Crystal & Space group & Case & Theory & Remark & Result & measured \\
\hline
WZ AlAs & - & - & PBE & - & cell length a 4.044 Å; lattice constant c 6.648 Å; density ρ 3.594 g cm⁻³; average distance from each atom to its closest neighbor 2.479 Å; minimum atomic pair distance r_min 2.479 Å & AlAs (zincblende, F-43m): density = 3.76 g/cm³ \\
rhombohedral ordered Hg0.5Cd0.5S0.5Te0.5 & R3m & - & r2SCAN & - & cell length a 4.408 Å; lattice constant c 21.65 Å; density ρ 6.464 g cm⁻³; average distance from each atom to its closest neighbor 2.638 Å; minimum atomic pair distance r_min 2.568 Å & - \\
rhombohedral ordered In0.5Ga0.5Se0.5Te0.5 & R3m & Te-site Sb, 1 out of 7 & r2SCAN+D3(BJ) & - & cell length a 4.069 Å; lattice constant c 24.78 Å; ⟨d⟩ from the doped site to its 3 NNs 2.611 Å; per-atom volume change ΔV/V_0 -0.939 % & - \\
rhombohedral GaF3 & R-3c & - & PBEsol & - & cell length a 4.963 Å; lattice constant c 13.29 Å; density ρ 4.452 g cm⁻³; average distance from each atom to its closest neighbor 1.922 Å; minimum atomic pair distance r_min 1.922 Å & a = 5, c = 12.97 Å (VF3 type), density = 4.47 g/cm³ (298 K) \\
tetragonal TaNbWC3 & I4mm & - & LDA & - & cell length a 3.097 Å; lattice constant c 13.11 Å; density ρ 13.04 g cm⁻³; average distance from each atom to its closest neighbor 2.167 Å; minimum atomic pair distance r_min 2.144 Å & - \\
Ho3ScN4 & Pm-3m & - & PBEsol & not the ground state & cell length a 4.726 Å & - \\
L10 MnGa & P4/mmm & - & PBE & - & cell length a 2.718 Å; lattice constant c 3.649 Å; density ρ 7.677 g cm⁻³; average distance from each atom to its closest neighbor 2.650 Å; minimum atomic pair distance r_min 2.650 Å & - \\
cubic perovskite BaZrO3 & - & - & PBE & - & cell length a 4.224 Å & a = 4.19 Å \\
monoclinic ordered WGe0.4Si1.6 & C2/m & W-site Ta (site 3 of 3), x_Ta = 10% & PBE & - & cell length a 8.618 Å; lattice parameter b 3.261 Å; lattice constant c 15.30 Å; ⟨d⟩ from the doped site to its 10 NNs 2.662 Å; per-atom volume change ΔV/V_0 0.724 % & - \\
rutile RhO2 & - & - & PBE & - & cell length a 4.528 Å; lattice constant c 3.110 Å; density ρ 7.026 g cm⁻³; average distance from each atom to its closest neighbor 1.965 Å; mean Rh–neighbor distance (6 nearest neighbors) 1.980 Å & a = 4.489, c = 3.09 Å (rutile), density = 7.2 g/cm³ \\
rhombohedral ordered Mg0.5Zn0.5O & R-3m & - & PBE & - & cell length a 3.042 Å; lattice constant c 14.81 Å; density ρ 5.106 g cm⁻³; average distance from each atom to its closest neighbor 2.136 Å; minimum atomic pair distance r_min 2.124 Å & - \\
Li3Sb & P63/mmc & Mg substituting for Li (9-fold site), 16.7% Mg & LDA & - & cell length a 4.712 Å; lattice constant c 8.200 Å; ⟨d⟩ from the doped site to its 9 NNs 2.959 Å; per-atom volume change ΔV/V_0 7.674 % & - \\
orthorhombic VC & Immm & - & PBEsol & - & cell length a 2.908 Å; lattice parameter b 2.912 Å; lattice constant c 4.118 Å; density ρ 5.997 g cm⁻³; average distance from each atom to its closest neighbor 2.057 Å; mean V–neighbor distance (6 nearest neighbors) 2.058 Å & VC (Fm-3m): density = 5.77 g/cm³ (specific gravity) \\
monoclinic ordered Ga0.5Al1.5NP & Pm & P-site Se (next to 2 Al and 2 Ga), 1 out of 8 & PBE & - & cell length a 5.732 Å; lattice parameter b 3.503 Å; lattice constant c 6.128 Å; ⟨d⟩ from the doped site to its 4 NNs 2.482 Å; per-atom volume change ΔV/V_0 1.118 % & - \\
orthorhombic HfZrN & Pmn2_1 & - & PBEsol & - & cell length a 3.244 Å; lattice parameter b 5.407 Å; lattice constant c 5.263 Å; density ρ 10.21 g cm⁻³; average distance from each atom to its closest neighbor 2.230 Å; minimum atomic pair distance r_min 2.219 Å & - \\
alpha-GeSe & - & - & rVV10 & - & cell length a 11.27 Å; lattice parameter b 3.945 Å; lattice constant c 4.511 Å; density ρ 5.020 g cm⁻³; average distance from each atom to its closest neighbor 2.617 Å; mean interlayer spacing ⟨d⟩ 5.636 Å & a = 10.842, b = 3.839, c = 4.395 Å (295 K, powder XRD, on the paper's own axes), density = 5.6 g/cm³ (orthorhombic, 298 K) \\